Simulation summary

Crystal  Symmetry  Case  Method  Remark  Result  measured
WTaPd4  P4/mmm  -  DFT-LDA  -  density of states within about 0.2 eV of the Fermi level 0.732 states/eV per atom  -
LaCdGa2Al intermetallic  I-4m2, tetragonal  -  DFT (PBEsol)  -  elastic constant C33 121.4 GPa; elastic constant C44 39.86 GPa; Drude plasma energy (mean over directions) 4.009 eV; Drude plasma energy (in the basal plane) 3.779 eV; Drude plasma energy (along c) 4.433 eV; resistivity times mean free path, ρλ (mean over directions) 17.64 10⁻¹⁶ Ω m²  -
indium gallium telluride InGaTe  P3m1, trigonal  uniaxial strain ε = +1% along [0001]  DFT (PBEsol)  without LO-TO splitting  top optical phonon 139 cm⁻¹  -
Ta2NiIrPt2Zn2  C222, orthorhombic  -  DFT (PBEsol)  -  lowest optical phonon at the zone centre (negative if imaginary) 68.20 cm⁻¹  -
cesium scandium bismuth hydride CsScBiH  P3m1, trigonal  -  DFT (PBEsol)  -  static permittivity 10.4  -
Ba2Sb2O5  P21/c, monoclinic  -  r2SCAN meta-GGA  -  static permittivity 56.9  -
Cd3Hg3Se2Te4  Cm  +1.2% uniaxial strain along [010]  r2SCAN+rVV10  -  volume 32.6 Å³ per atom  -
strontium magnesium oxide SrMg4O5  C2/m, monoclinic  -  DFT-LDA  doubtful: it includes the strain energy of another functional's geometry  energy of formation -2.98 eV per atom  -
CuGaSnTe4  I-4  on the lattice of CuAlSnTe4  DFT (PBEsol)  -  density of states within about 0.2 eV of the Fermi level 0.085 states/eV per atom  -
LaNbO4  I41/a  -  r2SCAN0  -  calculated smallest direct gap 6.949 eV  LaNbO4 (monoclinic fergusonite, C2/c): band gap 4.35 eV (powder, UV-vis diffuse reflectance)
PdSi  Cmcm  -  HSE06 hybrid DFT  doubtful: it includes the strain energy of another functional's geometry  energy of formation -0.47 eV per atom  PdSi (Pnma): formation enthalpy -57.7 kJ/mol (298 K)
tungsten aluminum carbide W2AlC  P63/mmc, hexagonal  ε_biax = -2.25% in the (10-10) plane, all other strains zero  HSE06 hybrid DFT  -  lowest optical phonon at the zone centre (negative if imaginary) 64.73 cm⁻¹  -
strontium lanthanum zirconium oxide SrLa2ZrO6  R3, rhombohedral  -  DFT (PBEsol)  -  elastic constant C13 66.77 GPa; elastic constant C33 116.8 GPa; elastic constant C44 45.53 GPa; Poisson's ratio (Hill average) 0.312; longitudinal speed of sound in a polycrystal 5.439 km/s; transverse speed of sound in a polycrystal 2.845 km/s  -
ordered NaKS0.5Se0.5  P4mm, tetragonal  -  r2SCAN meta-GGA  doubtful: two programs disagree under PBEsol  hole mass (harmonic mean over directions) 1.837 m_e  -
chromium germanide Cr3Ge  Pm-3n, cubic  (001) in-plane biaxial strain of -2%  PET-OMAD-S (machine-learned potential)  -  lowest optical phonon at the zone centre (negative if imaginary) 157.9 cm⁻¹  -
ordered Ba0.25Ca0.75O  Pm-3m, cubic  -  r2SCAN meta-GGA  -  volume 16.1 Å³ per atom  -
BiTeF  P63mc, hexagonal  -  PET-MAD-S 1.6 (machine-learned potential)  -  energy of formation -1.23 eV per atom  -
NbMoN  P4/nmm  +2% biaxial strain in the (001) plane  vdW-DF3-opt2  -  volume 12.7 Å³ per atom  -
YFCl2  C2/c, monoclinic  -  HSE06 hybrid DFT  -  calculated band gap 6.18 eV  -
AgBC4P2N2  Cmm2  -  HSE06 hybrid DFT  -  calculated band gap 4.24 eV  -
zirconium tantalum titanium silicide ZrTaTiSi6  P2, monoclinic  -  r2SCAN meta-GGA  -  density 6.020 g/cm³; mean distance to the nearest neighbour 2.585 Å; lattice constant a 4.810 Å; lattice constant b 6.673 Å; lattice constant c 4.825 Å; β of the conventional cell 119.5 °  -
Tl3In2Cl2Br3  Cm  -  CHGNet 0.3.0 (machine-learned potential)  -  volume 36.3 Å³ per atom  -
Ta2Hf2GeSi  P4mm  -  PET-MAD-S 1.6 (machine-learned potential)  -  shear modulus (Hill average) 47.26 GPa; Young's modulus (Hill average) 128.6 GPa; elastic constant C11 192.2 GPa; elastic constant C12 156.8 GPa; elastic constant C13 82.74 GPa; elastic constant C33 367.7 GPa  -
thallium lead gallium hydride TlPbGaH6  P3m1, trigonal  -  r2SCANh  -  calculated band gap 2.13 eV  -
Mg3Pt2PdGa3  P-62m  -  PET-MAD-S 1.6 (machine-learned potential)  -  shear modulus (Hill average) 25.62 GPa; Young's modulus (Hill average) 70.96 GPa; elastic constant C11 128.4 GPa; elastic constant C12 88.07 GPa; elastic constant C13 93.90 GPa; elastic constant C33 116.0 GPa  -
Ca2LaInN  P4/mmm  -  HSE06 hybrid DFT  -  lowest optical phonon at the zone centre (negative if imaginary) 46.25 cm⁻¹  -
ordered Ga0.5Al0.5As0.25P0.75  P3m1, trigonal  -  r2SCAN meta-GGA  -  lowest optical phonon at the zone centre (negative if imaginary) 62.54 cm⁻¹  -
ordered In0.25Ga0.75P0.25As0.75  R3m, rhombohedral  uniaxial strain ε = +3% along [1-100]  CHGNet 0.3.0 (machine-learned potential)  -  energy relative to the unstrained cell 1.787 meV/atom; uniaxial stress, positive in tension 0.741 GPa  -
Li2Ga intermetallic  Cmcm, orthorhombic  uniaxial strain ε = -2% along [010]  r2SCAN meta-GGA  without LO-TO splitting  top optical phonon 428 cm⁻¹  -
WGa2 intermetallic  Cmcm, orthorhombic  keeping the WAl2 lattice  r2SCAN meta-GGA  without LO-TO splitting  top optical phonon 269 cm⁻¹  -
Sn2HgO2Cl2  C2/m, monoclinic  -  DFT-LDA  doubtful: it relaxed to a cell whose proportions differ from the given one's by over 8%  energy of formation -1.39 eV per atom  -
CdGa4P4Se  R3m  +1% uniaxial strain along [0001], other dimensions held  DFT (PBEsol)  -  energy relative to the unstrained cell 1.064 meV/atom; uniaxial stress, positive in tension 1.582 GPa  -